Computed values

Compound, Space group, Case, measured, Functional, Remark, Highest optical phonon frequency at Γ [1/cm]
PbB2SnO6, R-3, +1% uniaxial strain along [0001], -, DFT-r2SCAN, without LO-TO splitting, 1233
CaPt3B, P-6m2, -, -, MACE-MPA-0 (machine-learned potential), without LO-TO splitting, 490
PbSiCSn, No. 160, -, -, PET-OMat-S (machine-learned potential), without LO-TO splitting, 758
AgAuTe2, No. 12, -, -, vdW-DF, without LO-TO splitting, 171
ZrAgZn2, No. 225, -, -, DFT (LDA), without LO-TO splitting, 232
In2Se (indium(I) selenide), No. 164, ε_biax = -1% in the (11-20) plane, -, DFT-PBEsol, without LO-TO splitting, 135
CuIn2PSe2, No. 119, at 4 gigapascals, -, DFT-PBEsol, without LO-TO splitting, 333
GaAlN2, No. 160, -, -, DFT-PBEsol, without LO-TO splitting, 777
HfNb5, Cmmm, on the lattice of TaNb5, -, DFT-HSE06, without LO-TO splitting, 200
Ca3Al2Te6, R3, -, -, DFT-r2SCAN, without LO-TO splitting, 332
ScCuIn, No. 194, -, -, DFT-r2SCAN, without LO-TO splitting, 257
Au2Pt, No. 71, -, -, DFT-HSE06, without LO-TO splitting, 137
Ge2Si3, Cm, -, -, PET-OMat-S (machine-learned potential), without LO-TO splitting, 482
Lu2AsBi, R-3m, -, -, DFT-r2SCAN, without LO-TO splitting, 167
chalcopyrite BeGeAs2, -, -, -, DFT-r2SCAN, without LO-TO splitting, 542
SrO2, Cmcm, -3% uniaxial strain along [100], "unstrained SrO2 (I4/mmm): highest zone-centre phonon = 865 cm⁻¹ (powder, Raman)", DFT (LDA), without LO-TO splitting, 927
BeCu2Br4, No. 121, -, -, PET-OMAD-S (machine-learned potential), without LO-TO splitting, 477
Mg2BrI3, Pm, +3% uniaxial strain along [010], -, rVV10, without LO-TO splitting, 254
Sb2Se2Te, R3m, -2.4% uniaxial strain along [1-100], -, rVV10, without LO-TO splitting, 181
Al3As2Sb, No. 156, at 2 gigapascals, -, DFT-PBEsol, without LO-TO splitting, 385
Pb2CdS2Se, P-3m1, at 1 GPa, -, DFT-r2SCAN, without LO-TO splitting, 250
Ga3Al3P4As2, No. 156, -, -, PET-OMat-S (machine-learned potential), without LO-TO splitting, 449
VNi6Bi, P4/mmm, -2% biaxial strain in the (001) plane, -, DFT-r2SCAN, without LO-TO splitting, 292
CoNi3, No. 166, "(0001) in-plane biaxial strain of +2.4%, no out-of-plane cell relaxation", -, EAM (force field), without LO-TO splitting, 297
TlBiSTe, No. 160, -, -, DFT-PBEsol, without LO-TO splitting, 172
ZrFe4Au, F-43m, "-1.5% biaxial strain in the (001) plane, other dimensions held", -, EAM (force field), without LO-TO splitting, 443
Al2AsSb, No. 160, -, -, SG4, without LO-TO splitting, 359
CaCuAs, No. 194, -, -, DFT-r2SCAN, without LO-TO splitting, 250
Sr3Si5, No. 189, -, -, DFT-PBEsol, without LO-TO splitting, 440
BaLa2YRu, No. 123, -, -, DFT-PBEsol, without LO-TO splitting, 154
TiPd7, No. 225, -, -, GFN1-xTB (tight binding), without LO-TO splitting, 211
Heusler FeCo2Ga, -, "(001) in-plane biaxial strain of +2.4%, no out-of-plane cell relaxation", -, PET-OMat-S (machine-learned potential), without LO-TO splitting, 228